DFT results

Task: estimate the MACE-MPA-0 (machine-learned potential) result for the (100) surface of monoclinic Mo2NbW2 [C2/m] (6.5 Å film).
Answer: γ_surf 3.6 J/m2

Experimentally, As2Ba2Cd (Cmc21) has a volume of 32.18 Å³/atom (150 K, diffraction).
Q: What does GGA-PBEsol give for orthorhombic As2Ba2Cd [Cmc2_1]?
A: The mean atomic volume is 31 Å^3/atom.

Q: What does GGA-PBE give for a sheet of W4Te3S5 (remark: doubtful)?
A: The work function φ is 5.1 eV.

Q: What does GGA-PBE give for the (010) surface of orthorhombic ordered Zr0.5Ti0.5Ge [Amm2] (5.8 Å film)?
A: The work function φ is 3.9 eV.

Task: estimate the mBJ result for monoclinic AlInO3 [Cm].
Answer: effective mass of electrons 0.38 mₑ

Experimentally, TiSi (Pnma) has a formation enthalpy of -143 kJ/mol (mass spectrometry).
Task: estimate the GGA-PBE result for FeB-type TiSi [Pnma] (remark: doubtful: it includes the strain energy of another functional's geometry).
Answer: enthalpy of formation -0.8 eV per atom

Task: estimate the rev-vdW-DF2 result for a slab model of the (001) surface of tin monoselenide (SnSe) (about 12 Å thick).
Answer: IP 4.4 eV

Task: estimate the rSCAN result for monoclinic Al3AsGaPSb2 [Pm] (remark: doubtful: it includes the strain energy of another functional's geometry).
Answer: enthalpy of formation -0.4 eV per atom

Task: estimate the GGA-PBEsol result for the (001) surface of monoclinic CrFeSi2 [P2_1] (9.0 Å film).
Answer: mean distance to the closest neighbouring atom 2.273 Å, extent of the slab's atomic coordinates along the surface normal 8.156 Å and smallest interatomic separation 2.218 Å

Task: estimate the r²SCAN result for NbW3 [Cmmm].
Answer: electronic density of states near the Fermi level (within about 0.4 eV) 0.452 states/eV per atom

Experimentally, Mo2N (phase not stated) has a density of 9.46 g/cm³.
Task: estimate the GGA-PBE result for hexagonal dimolybdenum nitride (Mo2N) [P6_3/mmc].
Answer: lattice parameter a 2.871 Å, c lattice constant 10.22 Å, density ρ 9.377 g/cm^3, mean distance to the closest neighbouring atom 2.172 Å and smallest interatomic separation 2.172 Å

Q: What does HSE give for the (100) surface of orthorhombic AsIn3PSb [Imm2] (8.7 Å film)?
A: The IP is 5.1 eV.

Q: What does rSCAN give for a slab model of the (010) surface of ordered Hf0.5Zr0.5O2 (about 10 Å thick (on the ordered crystal's own axes), with Se for the outermost O)?
A: The electron affinity (EA) is 4.6 eV.

Q: What does r²SCAN give for B on the S site (BS) in trigonal ordered NiSe0.5S0.5 [P3m1] (1 in 9)?
A: The electronic density of states near the Fermi level (within about 0.4 eV) is 0.598 states/eV per atom.

Q: What does GGA-PBEsol give for a neutral O vacancy (site 4 of 5) in MgZn4O5 [R3m] (30-atom cell, from the pure elements)?
A: The energy of formation is 5.4 eV.

Q: What does GGA-PBEsol give for neutral antisite Co on the Ge sublattice (CoGe) in rhombohedral ordered CoGe0.25Si0.75 [R3] (32-atom cell) (remark: doubtful: the moment doesn't fit the electron count, so bands are partly filled on this k-mesh)?
A: The net spin magnetic moment per cell is 5.109 μB and the maximum atom-resolved spin moment is 1.863 μB.

Task: estimate the GGA-PBEsol result for a neutral Te vacancy (VTe) (next to 3 Ti) in a sheet of PTe2TiZr (35-atom cell).
Answer: electronic density of states near the Fermi level (within about 0.4 eV) 0.482 states/eV per atom

Experimentally, SiO2 (amorphous) has a mean surface energy of 0.26 J/m² (siloxane (Si-O-Si) surface).
Q: What does revPBE give for the (001) surface of stishovite (silica) [P4_2/mnm] (6.7 Å film) (remark: doubtful: it includes the strain energy of another functional's geometry)?
A: The γ_surf is 2.4 J/m2.

Q: What does DFT-LDA give for the (100) surface of LaAlO3 [I4/mcm] (5.4 Å film)?
A: The IP is 6.0 eV.

Task: estimate the GGA-PBE result for Mg on the Ga site (MgGa) in beta-AlGaO3 [C2/m] (25% Mg).
Answer: net spin magnetic moment per cell 1 μB and maximum atom-resolved spin moment 0.158 μB

Q: What does HSE give for monoclinic Al4As2Ga2PSb3 [Pm]?
A: The computed E_gap is 1.2 eV.

In the lab, the (110) surface of GaSb (F-43m) shows an ionisation energy of 4.76 eV (single crystal, (110) face, photoelectric threshold).
Task: estimate the HSE06@PBE result for the (110) surface of gallium antimonide-I (17.3 Å film).
Answer: IP 4.7 eV

Task: estimate the SCAN result for the (11-20) surface of trigonal Cd2HgSeTe2 [P3m1] (9.0 Å film) (remark: doubtful: it includes the strain energy of another functional's geometry).
Answer: γ_surf 0.2 J/m2

Q: What does GGA-PBEsol give for the (110) surface of tetragonal ordered Sc0.5In0.5N [P4/mmm] (9.1 Å film)?
A: The electron affinity (EA) is 3.8 eV.